{"compound": "Na3LiSb2Nb2O12", "space_group": "R3", "method": "DFT (PBEsol)", "remark": "doubtful: it includes the strain energy of another functional's geometry", "formation energy per atom [eV/atom]": -2.08}
{"compound": "tetragonal STO", "space_group": "I4/mcm", "method": "DFT (PBEsol)", "remark": "doubtful: it includes the strain energy of another functional's geometry", "formation energy per atom [eV/atom]": -3.42, "experiment": "SrTiO3 (perovskite, Pm-3m): formation enthalpy -397 kcal/mol (298 K)"}
{"compound": "Ru2Rh4CoPtAl8", "space_group": "I4mm", "method": "DFT (r2SCAN)", "remark": "doubtful: it includes the strain energy of another functional's geometry", "formation energy per atom [eV/atom]": -1.00}
{"compound": "Li4GeSiS6", "space_group": "Cm", "method": "DFT (PBEsol)", "remark": "doubtful: it includes the strain energy of another functional's geometry", "formation energy per atom [eV/atom]": -0.99}
{"compound": "AlZrNi2In", "space_group": "Cmmm", "method": "MACE-MPA-0 (machine-learned potential)", "formation energy per atom [eV/atom]": -0.36}
{"compound": "InAl2PAs2", "space_group": "Imm2", "method": "DFT (PBE)", "formation energy per atom [eV/atom]": -0.42}
{"compound": "Hf6Te5SeS6", "system": "2D slab", "method": "DFT (PBE)", "remark": "doubtful: it includes the strain energy of another functional's geometry", "formation energy per atom [eV/atom]": -1.23}
{"compound": "CoAu", "space_group": "P4/mmm", "method": "DFT (PBE)", "formation energy per atom [eV/atom]": 0.27}
{"compound": "AlGa5As4Sb2", "space_group": "P1", "method": "r2SCAN+D3(BJ)", "remark": "doubtful: it includes the strain energy of another functional's geometry", "formation energy per atom [eV/atom]": -0.36}
{"compound": "FePtNi2", "space_group": "Imma", "method": "MACE-MPA-0 (machine-learned potential)", "formation energy per atom [eV/atom]": -0.14}
{"compound": "lautite (CuAsS)", "method": "DFT (LDA)", "remark": "doubtful: it includes the strain energy of another functional's geometry", "formation energy per atom [eV/atom]": -0.21, "experiment": "formation enthalpy -64.3 kJ/mol (at 298 K, by electromotive force measurements)"}
{"compound": "LaRu2P2", "space_group": "I4/mmm", "method": "PET-MAD-S 1.6 (machine-learned potential)", "formation energy per atom [eV/atom]": -1.18}